Simulation summary

Formula; Symmetry; Theory; Volume [Å³ per atom]; observed
ilmenite-type ZnSiO3; R-3; HSE06+D3; 8.8; ZnSiO3 (C2/c): volume = 11.05 Å³/atom (diffraction)
lanthanum indium telluride (La3InTe2); Immm; r2SCAN+rVV10; 34.4; -
L12 NbRu3; Pm-3m; DFT (r2SCAN); 14.5; -
KInGe4Se6S4; C2221; r2SCAN+rVV10; 29.4; -
Li2Ag8Pb5Mg5S20; I-4; DFT (r2SCAN); 24.3; -
BaAc2GeSe2; Pmma; r2SCAN+rVV10; 34.0; -
barium copper cadmium oxide (BaCu2CdO4); I-42m; DFT-PBEsol; 13.5; -
BiAs3O6; P21; hybrid DFT (HSE06); 18.1; -
ordered Hg0.5Zn0.5As2; P21/c; hybrid DFT (HSE06); 25.5; -
SrSbF7; P-1; DFT (r2SCAN); 14.9; -
lanthanum yttrium thorium nitride (La2YThN4); R-3m; DFT-PBEsol; 16.8; -
Mg10Hg2B18O39; P3m1; DFT (r2SCAN); 9.3; -
Ni2CuAl3; Cmmm; DFT (r2SCAN); 12.1; -
rubidium titanium nitride (Rb5Ti12N18); P2/m; DFT (r2SCAN); 12.6; -
SrNiO3; Pbca; r2SCAN+U; 12.0; -
Tl2SrSb4O12; R-3; r2SCAN+rVV10; 15.9; -
Zn2AsBr; Pna21; r2SCAN+rVV10; 24.5; -
RhPt2Hg2Ga2 intermetallic; I4/mmm; DFT-PBEsol; 16.1; -
potassium samarium copper silicide (KSm3Cu8Si8); P4/mmm; DFT (r2SCAN); 16.3; -
Ag6GeO4(SO4); I41/amd; DFT (r2SCAN); 13.9; volume = 14.42 Å³/atom (diffraction)
rubidium scandium aluminum fluoride (Rb3Sc2AlF12); P31; DFT (r2SCAN); 16.9; -
half-Heusler ZrCoSn; -; DFT (r2SCAN); 19.4; ZrCoSn (P-62m): volume = 17.48 Å³/atom (diffraction)
Zn3TeO6 (zinc orthotellurate); R-3; DFT (r2SCAN); 11.2; Zn3TeO6 (C2/c): volume = 11.32 Å³/atom (293 K, diffraction)
CsRbBa3IrTa3O13; Cmcm; r2SCAN+rVV10; 14.4; -